When orthorhombic BaIrIn4 (Pmma) is calculated with HISS, the volume is 25 Å^3/atom. Experiment gives it a volume of 25.03 Å³/atom (273 K, diffraction).
We ran PBEsol on rhombohedral Sc4Rh2AuCu (R-3m) and found that its bulk modulus B0 is 129 GPa.
When a (110) slab of tetragonal CrTaC2 (P4/mmm) (thickness t = 10.8 Å) is calculated with PBEsol (remark: doubtful), the specific surface energy is 1.6 J/m2.
When Ir substituting for Ti in orthorhombic BaTiO3 (Amm2) (site fraction 1/6) is calculated with r2SCAN, the substitutional energy is 7.9 eV.
When the (10-10) surface of Ta2Ni3Al (P63/mmc) (8.4 Å film) is calculated with r2SCAN, the specific surface energy is 2.8 J/m2.
When tetragonal MoIr (P4/mmm) is calculated with r2SCAN+SOC, the calculated bandgap energy is 0.0 eV. Experiment gives MoIr (Pmma) a band gap of 0 eV (a metal, no gap).
We ran HSE06 on Br substituting for Cl (site 2 of 2) in rhombohedral RbCl (R3m) (site fraction 1/14) and found that its substitutional energy is 0.3 eV.
We ran PBEsol on neutral Sn on the Se site (next to 1 Sn and 2 Te) in a sheet of Sn2TeSe6 (27-atom supercell) and found that its calculated maximum bandgap in the neighbourhood of the Fermi energy is 0.656 eV and its calculated gap between the highest occupied and lowest unoccupied levels is 0.656 eV.
When monoclinic TaMo3S4Se4 (Pm) is calculated with r2SCAN+D3(BJ), the lattice parameter a is 7.332 Å, the b-axis lattice constant is 3.285 Å, the unit cell dimension c is 9.835 Å, the calculated density is 6.471 g/cm^3, the mean nearest-neighbour (NN) spacing is 2.447 Å and the lattice parameter β (conventional cell) is 98.55 degrees.
When orthorhombic TaGe2 (Fmmm) is calculated with r2SCAN, the lattice parameter a is 4.775 Å, the b-axis lattice constant is 4.781 Å, the unit cell dimension c is 8.458 Å, the calculated density is 11.22 g/cm^3, the mean nearest-neighbour (NN) spacing is 2.761 Å and the average nearest-neighbor distance around Ge (CN = 10) is 2.786 Å. As measured, TaGe2 (CrSi2 type, P6222) has a density of 11.392 g/cm³ (X-ray density).
When the (010) surface of Y2IrNi (P21/m) (4.1 Å film) is calculated with vdW-DF (remark: doubtful: it includes the strain energy of another functional's geometry), the specific surface energy is 1.6 J/m2.
We ran PBEsol on Mn substituting for Ti in tetragonal Mg2TiO4 (P4122) (site fraction 1/4) and found that its net spin magnetisation per cell is 3.001 μB and its max. atomic spin moment ms is 2.742 μB.
We ran HSE06 on a sheet of CrSCl (P3m1) (1 layer) and found that its max. atomic spin moment ms is 3.016 μB.
When a neutral Cd vacancy in Cm3CdO4 (R-3m) (32-atom cell) is calculated with PBEsol+U (remark: doubtful), the DOS near EF (about ±0.4 eV) is 0.274 states/eV per atom and the spin polarisation near the Fermi level is -1.86 %.
We ran r2SCAN on neutral interstitial H in orthorhombic Rb2Mg3GeP4 (C222) (30-atom supercell) and found that its largest displacement of a host atom is 0.190 Å.
When a (101) slab of tetragonal Hf3FeRh2 (P4/mmm) (thickness t = 11.9 Å) is calculated with PET-OMat-S (machine-learned potential), the specific surface energy is 2.0 J/m2.
When rhombohedral NbAl17 (R3m) is calculated with r2SCAN, the DOS near EF (about ±0.4 eV) is 0.394 states/eV per atom.
We ran r2SCAN on a neutral Pd-on-Si antisite (next to 3 Hf and 6 Pd) in HfPdSi (P31m) (27-atom cell) (remark: doubtful: the average over energy may be far from the value at the Fermi level itself, and can even change the other way) and found that its DOS near EF (about ±0.4 eV) is 0.406 states/eV per atom.
We ran r2SCAN on a (100) slab of orthorhombic PdGa3 (Cmcm) (thickness t = 8.5 Å) and found that its specific surface energy is 0.9 J/m2.
We ran LDA on a (100) slab of tetragonal SrPd2P4 (I4/mmm) (thickness t = 3.4 Å) (remark: doubtful: it includes the strain energy of another functional's geometry) and found that its specific surface energy is 1.1 J/m2.
When a (11-20) slab of rhombohedral MgSn4Te5 (R-3m) (thickness t = 8.8 Å) is calculated with SCAN+rVV10 (remark: doubtful: it includes the strain energy of another functional's geometry), the specific surface energy is 0.3 J/m2.
We ran r2SCAN+rVV10 on Cu substituting for Ni (site 1 of 3) in rhombohedral Mg3Ni5O8 (R-3m) (site fraction 1/10) (remark: not the ground state; doubtful: it includes the strain energy of another functional's geometry) and found that its substitutional energy is 0.9 eV.
When a (11-20) slab of rhombohedral LuTlPo2 (R-3m) (thickness t = 6.6 Å) is calculated with HSE06, the ionisation energy is 4.5 eV.
We ran PET-MAD-S 1.6 (machine-learned potential) on a 2D sheet of monoclinic Sb3Se4 (C2/m) (1-layer) (remark: doubtful: it includes the strain energy of another functional's geometry) and found that its enthalpy of formation is -0.1 eV per atom.
When a (110) slab of tetragonal CaLaYAg (P4mm) (thickness t = 12.8 Å) is calculated with optB88-vdW, the WF is 3.0 eV.
When Ba2DySbO6 (Fm-3m) is calculated with MS1, the magnetic moment is 0.5 Bohr magnetons per atom.
When orthorhombic RuB2 is calculated with r2SCAN, the DOS near EF (about ±0.4 eV) is 0.229 states/eV per atom.
When a neutral missing Hf atom (next to 3 C and 3 N) in trigonal HfZrCN (P3m1) (relative to the pure elements, supercell of 32 atoms) is calculated with optB88-vdW (remark: doubtful: it includes the strain energy of another functional's geometry), the formation enthalpy is 6.8 eV.
When a (100) film of Co3Si (about 8 Å thick, with Rh for the outermost Co) is calculated with r2SCAN, the DOS near EF (about ±0.2 eV) is 0.584 states/eV per atom, the spin polarisation near the Fermi level is -39.23 % and the max. atomic spin moment ms is 1.685 μB.
We ran r2SCAN on a (11-20) slab of trigonal In2AlN3 (P-3m1) (thickness t = 9.4 Å) and found that its mean nearest-neighbour (NN) spacing is 2.088 Å, its distance between the top and bottom atomic planes of the slab is 8.141 Å and its shortest interatomic distance is 1.893 Å.
We ran PBEsol on Cd substituting for In in Ti3In (Pm-3n) (1 in 8) and found that its substitutional energy is 0.5 eV.
We ran BEEF-vdW on a (001) slab of orthorhombic WNiSi (Pnma) (thickness t = 6.9 Å) and found that its DOS near EF (about ±0.2 eV) is 0.549 states/eV per atom.